HSE06@PBE gives GaAlBN3 (space group Cm) (at 4 GPa) a calculated lowest direct bandgap of 3.809 eV. HSEsol predicts that the strontium titanium tin oxide Sr$_{3}$Ti$_{2}$SnO$_{9}$ (space group P$\bar{3}$m1, #164) has a calculated lowest direct bandgap of 4.099 eV. WC gives BaCaTi2O6 (space group P4/mmm) a calculated lowest direct bandgap of 2.082 eV. HSE06 hybrid DFT predicts that a two-dimensional structure of molybdenum sulfide MoS$_{2}$ (at the lattice parameters of MoSe$_{2}$) has a calculated lowest direct bandgap of 1.654 eV. MS2 gives the ruthenium selenide RuSe$_{2}$ (space group Pa$\bar{3}$, #205) a calculated lowest direct bandgap of 0.671 eV. HSE06@PBE predicts that WO$_{2}$F$_{2}$ (space group Pmc2$_{1}$, #26) has a calculated lowest direct bandgap of 4.685 eV. r2SCAN meta-GGA predicts that a two-dimensional structure of AsSbSeTe$_{2}$ has a calculated lowest direct bandgap of 0.748 eV. HSE06 hybrid DFT gives the barium strontium zirconium oxide Ba$_{2}$SrZr$_{3}$O$_{9}$ (space group P4/mmm, #123) (at the lattice parameters of Ba$_{2}$SrTi$_{3}$O$_{9}$) a calculated lowest direct bandgap of 5.124 eV. r2SCAN meta-GGA predicts that In3GaN4 (space group Cm) (-2.4% biaxial strain in the (001) plane) has a calculated lowest direct bandgap of 0.227 eV. DFT (PBEsol) predicts that 3C-SiC (space group F$\bar{4}$3m, #216) (at a pressure of 6 GPa) has a calculated lowest direct bandgap of 4.472 eV. Measurements on SiC (cubic, F-43m) at ambient pressure find a smallest direct gap of 6.0 eV (300 K). HSE06@PBE gives H (space group Cmmm, #65) (shear strain of +1.5% between the [010] and [100] directions) a calculated lowest direct bandgap of 10.35 eV. Measurements on unstrained H2 (solid, P63/mmc) find a band gap of 15.0 eV (solid molecular hydrogen). DFT-LDA predicts that the barium zirconium tin oxide Ba$_{2}$ZrSnO$_{6}$ (space group P4/mmm, #123) (uniaxial strain ε = +2% along [110]) has a calculated lowest direct bandgap of 3.623 eV. Measurements on unstrained BaZr0.5Sn0.5O3 (alloy, Pm-3m) find a band gap of 4.2 eV (UV-vis diffuse reflectance at room temperature). PBE+D2 predicts that the zinc oxide ZnO (space group P6$_{3}$/mmc, #194) has a calculated lowest direct bandgap of 0.798 eV. As measured, ZnO (P63mc) has a band gap of 3.4 eV (0 K). DFT (PBE) predicts that Pb4HgSnS6 (space group P-3m1) has a calculated lowest direct bandgap of 0.387 eV. HSE06+D3(BJ) predicts that the indium copper oxide In$_{3}$Cu$_{5}$O$_{4}$ (space group C2, #5) (+2.25% equibiaxial strain in (100)) (remark: doubtful: the step to a band edge, which was taken from another method's bands, may not hold here) has a calculated lowest direct bandgap of 0.644 eV. DFT (PBE) predicts that Ba3Ti2SnO9 (space group Cmmm) (+3.38% shear strain between [010] and [100]) has a calculated lowest direct bandgap of 2.331 eV. GW (G0W0 from PBE) predicts that tetragonal GeO$_{2}$ (at a pressure of 10 GPa) has a calculated lowest direct bandgap of 3.926 eV. Experiment gives GeO2 (rutile, P42/mnm) at ambient pressure a band gap of 4.68 eV. DFT-LDA gives the indium gallium aluminum arsenide In$_{4}$GaAlAs$_{6}$ (space group P3m1, #156) (+2.4% equibiaxial strain in (0001)) (remark: doubtful: the gap is so narrow that the bands may be crossed or inverted) a calculated lowest direct bandgap of 0.086 eV. PBE+D3 gives SiCO$_{4}$ (space group C222$_{1}$, #20) (-3.6% strain along the [001] axis, no transverse cell relaxation) a calculated lowest direct bandgap of 6.594 eV. HSE06@PBE predicts that ordered WSe$_{1.75}$Te$_{0.25}$ (space group Cm, #8) has a calculated lowest direct bandgap of 1.528 eV. LDA (VWN) gives wurtzite LiF (-2% equibiaxial strain in (0001)) a calculated lowest direct bandgap of 7.638 eV. Experiment gives unstrained LiF (Fm-3m) a band gap of 13.6 eV (direct). HSEsol gives epsilon-FeSi (space group P2$_{1}$3, #198) (+0.8% equibiaxial strain in (001)) a calculated lowest direct bandgap of 1.460 eV. In experiments on unstrained FeSi (cubic FeSi (B20), P213), the smallest direct gap is 0.07 eV (single crystal, 7 K, spectroscopic ellipsometry). DFT (PBEsol) predicts that Sr$_{3}$GeS (space group P3m1, #156) has a calculated lowest direct bandgap of 0.636 eV. rev-vdW-DF2 gives WMo3S3Te5 (space group Pm) a calculated lowest direct bandgap of 0.966 eV.